| Formula | Symmetry | Case | Method | Remark | Result | expt. |
|---|---|---|---|---|---|---|
| ordered GaSe0.5S0.5 | R3m, no. 160 | - | r²SCAN+rVV10 | - | calculated maximum bandgap in the neighbourhood of the Fermi energy 1.638 eV; calculated HOMO-LUMO gap 1.638 eV | - |
| AsK2Li | Cmcm, no. 63 | neutral K vacancy (V_K), 32-atom supercell | GAM | doubtful: the moment doesn't fit the electron count, so bands are partly filled on this k-mesh | calculated maximum bandgap in the neighbourhood of the Fermi energy 0.404 eV; calculated HOMO-LUMO gap 0.000 eV | - |
| cesium octahydridotriborate | Cmcm, no. 63 | neutral B vacancy (V_B) (5-fold site), 72-atom supercell | DFT-LDA | - | calculated maximum bandgap in the neighbourhood of the Fermi energy 2.689 eV; calculated HOMO-LUMO gap 0.598 eV | - |
| MgCu2SiSe4 | Pmn21 | Pt substituting for Si, 1 in 4 | HSE06 hybrid DFT | - | calculated maximum bandgap in the neighbourhood of the Fermi energy 0.963 eV; calculated HOMO-LUMO gap 0.607 eV | - |
| AlB2P3 | Pmm2, no. 25 | neutral B vacancy (V_B) (site 3 of 3), 48-atom supercell | r2SCAN meta-GGA | - | calculated maximum bandgap in the neighbourhood of the Fermi energy 0.483 eV; calculated HOMO-LUMO gap 0.000 eV | - |
| NaCaLuH6 | P-6 | neutral H vacancy (10-fold site), 27-atom cell | r²SCAN50 | doubtful | calculated maximum bandgap in the neighbourhood of the Fermi energy 3.648 eV | - |
| AlN7Sc4Y2 | R-3m, no. 166 | neutral N vacancy (V_N) (site 2 of 4), 42-atom supercell | r2SCAN meta-GGA | - | calculated maximum bandgap in the neighbourhood of the Fermi energy 0.586 eV; calculated HOMO-LUMO gap 0.000 eV | - |
| α-dimagnesium tricarbide | - | Br replacing Mg (Br_Mg), on 1 of 16 sublattice sites | DD-RSH-CAM | doubtful | calculated maximum bandgap in the neighbourhood of the Fermi energy 1.265 eV | - |
| BiCl6CoTl | P312, no. 149 | Br replacing Cl (Br_Cl), on 1 of 18 sublattice sites | HSE06 hybrid DFT | - | calculated maximum bandgap in the neighbourhood of the Fermi energy 3.937 eV; calculated HOMO-LUMO gap 3.937 eV; net spin magnetisation per cell 9 μ_B; largest local spin magnetic moment μ_spin 2.735 μ_B | - |
| wolframite-type gallium orthotantalate | P2/c, no. 13 | C replacing O (C_O) (next to 2 Ga and 1 Ta), on 1 of 16 sublattice sites | HSE06 hybrid DFT | - | calculated maximum bandgap in the neighbourhood of the Fermi energy 3.237 eV; calculated HOMO-LUMO gap 3.237 eV | undoped GaTaO4 (P2/c): band gap 4.61 eV (powder, diffuse reflectance) |
| kesterite BeCu2Se4Sn | - | Ga replacing Sn (Ga_Sn), on 1 of 4 sublattice sites | HSE06 hybrid DFT | - | calculated maximum bandgap in the neighbourhood of the Fermi energy 1.225 eV; calculated HOMO-LUMO gap 0.000 eV | - |
| Pb3O4 | P42/mbc | - | WC | - | calculated maximum bandgap in the neighbourhood of the Fermi energy 1.073 eV; calculated HOMO-LUMO gap 1.073 eV | band gap 2.25 eV (red lead) |
| Al2Cu2S3Se | C2, no. 5 | - | r²SCAN+rVV10 | - | calculated maximum bandgap in the neighbourhood of the Fermi energy 2.013 eV; calculated HOMO-LUMO gap 2.013 eV | - |
| Cd3Mg3S2Se4 | Cm, no. 8 | Bi replacing Se (Bi_Se) (site 2 of 4), on 1 of 12 sublattice sites | DFT-LDA | - | calculated maximum bandgap in the neighbourhood of the Fermi energy 0.343 eV; calculated HOMO-LUMO gap 0.000 eV | - |
| ordered Cd0.875Zn0.125Te | P3m1, no. 156 | neutral Te vacancy (V_Te) (site 3 of 8), 48-atom supercell | PBE0 | - | calculated maximum bandgap in the neighbourhood of the Fermi energy 2.027 eV; calculated HOMO-LUMO gap 2.027 eV | - |
| Br6Cu2Hf | R-3, no. 148 | neutral Hf vacancy (V_Hf), 36-atom supercell | DD-r²SCANH | - | calculated maximum bandgap in the neighbourhood of the Fermi energy 1.597 eV; net spin magnetisation per cell 4 μ_B; largest local spin magnetic moment μ_spin 0.394 μ_B | - |
| SrWO4 | C2/c | Ga substituting for W, 1 in 4 | DFT (PBEsol) | doubtful: it relaxed to a cell whose proportions differ from the given one's by over 8% | calculated maximum bandgap in the neighbourhood of the Fermi energy 3.753 eV; calculated HOMO-LUMO gap 0.000 eV | - |
| Al4GaInP6 | P3m1, no. 156 | - | BEEF-vdW | - | calculated maximum bandgap in the neighbourhood of the Fermi energy 1.352 eV; calculated HOMO-LUMO gap 1.352 eV | - |
| rhombohedral tetracesium lead hexabromide | - | Au replacing Pb (Au_Pb), on 1 of 4 sublattice sites | HSE06 hybrid DFT | - | calculated maximum bandgap in the neighbourhood of the Fermi energy 2.439 eV; calculated HOMO-LUMO gap 1.506 eV; net spin magnetisation per cell 1 μ_B; largest local spin magnetic moment μ_spin 0.406 μ_B | undoped Cs4PbBr6 (R-3c): optical gap 3.9 eV (Pb2+ A-band transition energy) |
| Pb3SSeTe | P3m1 | Br substituting for Se (site 2 of 2), 1 in 6 | HSE06 hybrid DFT | - | calculated maximum bandgap in the neighbourhood of the Fermi energy 0.926 eV; calculated HOMO-LUMO gap 0.000 eV | - |
| chalcopyrite AgInS2 | I-42d | Hg substituting for In, 1 in 10 | MS2 | - | calculated maximum bandgap in the neighbourhood of the Fermi energy 0.603 eV; calculated HOMO-LUMO gap 0.000 eV | undoped AgInS2 (chalcopyrite, I-42d): band gap 1.9 eV (298 K, low-temperature form) |
| RbCaH3 | Pm-3m | - | vdW-DF3-opt1 | - | calculated maximum bandgap in the neighbourhood of the Fermi energy 3.138 eV; calculated HOMO-LUMO gap 3.138 eV | - |
| ordered CdS0.625Te0.375 | Cm, no. 8 | - | mTASK | - | calculated maximum bandgap in the neighbourhood of the Fermi energy 1.458 eV; calculated HOMO-LUMO gap 1.458 eV | - |
| Pb2CdSeTe2 | P-3m1 | As substituting for Te, 1 in 8 | HSE06 hybrid DFT | doubtful: a hybrid seldom loses a moment, so this one has probably kept a false state from its start | calculated maximum bandgap in the neighbourhood of the Fermi energy 0.427 eV; calculated HOMO-LUMO gap 0.000 eV; net spin magnetisation per cell 0.000 μ_B; largest local spin magnetic moment μ_spin 0.000 μ_B | - |